Simulation summary

Zr4AgCu (space group C2/m), +1.5% biaxial strain in the (010) plane | DFT-PBEsol | density of electronic states g(E) within roughly 0.2 eV on either side of the Fermi level: 0.689 states/eV per atom | E_strain: 4.716 meV/atom | average of the two in-plane principal stresses (tension taken as positive): 2.623 GPa
C₂HfSi (space group P6₃mc) | DFT-PBEsol | V/N: 12.9 A^3/atom
rocksalt OZn (space group Fm-3m), uniaxial strain ∥ [110]: -1% | SevenNet-l3i5+D3(BJ) (machine-learned potential) (remark: without LO-TO splitting) | highest Γ-point phonon frequency: 235 cm⁻¹; vs lab value: unstrained OZn (P63mc): highest zone-centre phonon = 551.7 cm⁻¹ (single crystal, 10 K, inelastic neutron scattering)
vaesite (NiS₂) | MACE-MPA-0 (machine-learned potential) | V/N: 14.7 A^3/atom; vs lab value: volume = 15.32 Å³/atom (295 K, diffraction)
GeSn (space group P6₃mc) | GFN1-xTB (tight binding) | transverse sound velocity v_t of the polycrystalline aggregate: 2.031 km s⁻¹ | Debye temperature from elastic constants: 222.9 K
SnGeS4, sheet, +1% uniaxial strain in its plane, at right angles to a shortest lattice vector | HSEsol | theoretical band-gap energy: 1.69 eV
beta-N₄Si₃, uniaxial strain ∥ [11-20]: +3% | GFN1-xTB (tight binding) | theoretical band-gap energy: 4.63 eV; vs lab value: unstrained N4Si3 (amorphous): band gap = 5.0 eV (298 K)
AsI₃ (space group R-3), under an applied pressure of 1.5 GPa | PBE0 | theoretical band-gap energy: 3.19 eV; vs lab value: AsI3 (R-3) at ambient pressure: band gap = 2.08 eV (293 K, indirect, optical absorption)
AuAg3In2 (space group P-6m2), +3.6% biaxial strain in the (0001) plane | r2SCAN+D3(BJ) | density of electronic states g(E) within roughly 0.2 eV on either side of the Fermi level: 0.216 states/eV per atom
MoS₃SeTa (space group P-3m1), +2.4% uniaxial deformation along [11-20], cell otherwise fixed | PBE+D3(BJ) | average nearest-neighbor distance ⟨d_NN⟩: 2.453 Å | distance from sulfur to the closest atom in its first coordination shell: 2.422 Å | maximum first-shell bond length around sulfur: 2.452 Å
Ge₂HfSi₂Ti (space group C2), uniaxial strain ∥ [001]: +1.6% | DFT-r2SCAN | unit cell dimension a: 5.027 Å | unit-cell edge length b: 8.600 Å | lattice parameter c: 5.155 Å | theoretical density: 7.377 g/cm^3 | average nearest-neighbor distance ⟨d_NN⟩: 2.640 Å | distance from titanium to the closest atom in its first coordination shell: 2.651 Å
eta-AuSn₄ (space group Ccce), (010) plane strained biaxially by +1.5%, remaining dimensions unchanged | DFT-PBEsol | density of electronic states g(E) within roughly 0.2 eV on either side of the Fermi level: 0.468 states/eV per atom | E_strain: 4.522 meV/atom | average of the two in-plane principal stresses (tension taken as positive): 1.920 GPa
GeHfN₈Si₃Sn (space group Pm), under an applied pressure of 4.5 GPa | DFT-PBE | average electron effective mass: 0.42 m_0
Hf₂SSe₃ (space group P3m1), +1% equibiaxial strain in (0001) | PBE+D3(BJ) | theoretical direct gap E_g,dir: 1.266 eV; vs lab value: unstrained Hf2SSe3 (alloy, P-3m1): band gap = 1.35 eV (300 K, optical absorption edge)
BiSbSeTe2 (space group Imm2) | DFT-r2SCAN | formation energy: -0.02 eV atom⁻¹
W3MoGe3Si5 (space group P4mm), +2.4% biaxial strain in the (001) plane | PET-OMAD-S (machine-learned potential) | V/N: 14.5 A^3/atom
O₈SeSi₃ (space group C2) | DFT-PBE | formation energy: -2.07 eV atom⁻¹
1T-HfSe₂ | GW (G₀W₀@PBE) | theoretical direct gap E_g,dir: 2.210 eV; vs lab value: smallest direct gap = 2.02 eV (1T, reflectivity)
NiO₆Se₂Sr (space group C2/c) | PBE+U | unit cell dimension a: 7.929 Å | unit-cell edge length b: 5.272 Å | lattice parameter c: 15.19 Å | angle β between the conventional lattice vectors a and c: 93.30 deg
SnGe3Se2Te2 (space group Pm), -1% biaxial strain in the (001) plane | rev-vdW-DF2 | E_strain: 1.939 meV/atom | average of the two in-plane principal stresses (tension taken as positive): -1.072 GPa
VNb2WC4 (space group Pmm2) | MACE-MPA-0 (machine-learned potential) | lowest optical-branch frequency at the BZ center (negative for an imaginary mode): 80.80 cm⁻¹
O₂Zr (space group Pca2₁), (001) plane strained biaxially by +2%, remaining dimensions unchanged | DFT-PBEsol | theoretical direct gap E_g,dir: 3.996 eV; vs lab value: unstrained O2Zr (monoclinic, P21/c): smallest direct gap = 5.3 eV (electron energy loss spectroscopy)
B₂N₃Sc (space group Cm), +1% equibiaxial strain in (001) | DFT-PBE | E_strain: 1.675 meV/atom | average of the two in-plane principal stresses (tension taken as positive): 3.280 GPa
Ir₂TaTi (space group P4/mmm) | DFT-PBEsol | formation energy: -0.73 eV atom⁻¹
CaHfNbO₆Sr (space group I-4) | MACE-MPA-0 (machine-learned potential) | V/N: 13.4 A^3/atom
MoP2 (space group C2/m) | MS2 | density of electronic states g(E) within roughly 0.2 eV on either side of the Fermi level: 0.201 states/eV per atom
CdCu₂O₃ (space group P3m1) | WC (remark: doubtful: it includes the strain energy of another functional's geometry) | formation energy: -0.61 eV atom⁻¹
CoFeNi₆ (space group P4/mmm) | PET-OMat-S (machine-learned potential) | formation energy: -0.03 eV atom⁻¹
O₆Pb₂SnZr (space group I4/m) | DFT-PBE | theoretical band-gap energy: 2.20 eV
LaNbO₄ (space group P2₁/c) | DFT-PBE | theoretical density: 5.683 g/cm^3 | average nearest-neighbor distance ⟨d_NN⟩: 2.041 Å | unit cell dimension a: 5.911 Å | unit-cell edge length b: 5.221 Å | lattice parameter c: 5.843 Å | angle β between the conventional lattice vectors a and c: 106.6 deg; vs lab value: LaNbO4 (monoclinic, C2/c): density = 5.906 g/cm³ (powder, X-ray density, XRD unit cell)
HfN (space group P6₃/mmc), -2% equibiaxial strain in (0001) | DFT-PBEsol | density of electronic states g(E) within roughly 0.2 eV on either side of the Fermi level: 0.277 states/eV per atom
AgInSeTe (space group I2₁2₁2₁), (001) plane strained biaxially by -2.4%, remaining dimensions unchanged | DFT-PBE | average nearest-neighbor distance ⟨d_NN⟩: 2.668 Å | distance from tellurium to the closest atom in its first coordination shell: 2.756 Å | maximum first-shell bond length around tellurium: 2.792 Å